DFT results

Calculations on Cs2UO2Cl4 (C2/m, No. 12) ((001) plane strained biaxially by +2.25%) with r2SCAN yield an average volume per atom of 30.4 Å³ per atom. In experiments on unstrained Cs2UO2Cl4 (C2/m), the volume is 29.24 Å³/atom (diffraction).